First-principles data

HSE06 run on Ca2AuO2Br (R-3m) finished: c13 = 33.51 GPa, c33 = 112.7 GPa, c44 = 17.52 GPa, Poisson's ratio (Hill) = 0.323, longitudinal wave velocity of the polycrystalline aggregate = 4.138 km/s, polycrystalline transverse sound velocity = 2.118 km/s
r2SCAN run on Hg4Zn3Se2Te5 (#160), +2.4% biaxial strain in (11-20), no Poisson relaxation (remark: without LO-TO splitting) finished: highest optical phonon frequency at Γ = 199 cm-1
PBEsol run on RbAuTe (#194) finished: volumetric mass density = 6.898 g/cm³, mean nearest-neighbour (NN) spacing = 3.053 Å, a-axis lattice constant = 4.684 Å, cell length c = 10.39 Å, mean bond length between the Rb site and its 12 nearest neighbours = 3.750 Å [lab value: a = 4.681, c = 10.375 Å (diffraction)]
r2SCAN run on MoPt3 (#221) finished: density of electronic states g(E) within roughly 0.2 eV on either side of the Fermi level = 0.717 states/eV per atom, average electron speed at the Fermi level = 3.994 10⁵ m/s, DOS spin polarization near EF = 66.63 %, max. atomic spin moment ms = 1.702 μ_B
HSE06 run on BaAlGaO4 (#1) finished: Debye temperature from elastic wave velocities = 392.2 K
r2SCAN+rVV10 run on r-BN, uniaxially strained by +3% along [11-20] finished: a-axis lattice constant = 2.509 Å, cell length c = 9.684 Å, volumetric mass density = 2.302 g/cm³, mean nearest-neighbour (NN) spacing = 1.445 Å, minimum first-shell coordination distance d_min of B = 1.445 Å, maximum first-shell bond length around boron = 1.470 Å [lab value: unstrained BN (r-BN, R3m): density 2.29 g/cm³; unstrained BN (rhombohedral, R3m): a = 2.504, c = 10.01 Å (hexagonal axes)]
MACE-MPA-0+D3(BJ) (machine-learned potential) run on NaCd2ScSe3S (Cm) finished: compression modulus = 39 GPa
HSE06 run on In4BiSb3 (P-43m) finished: mean atomic volume = 35.9 Å^3/atom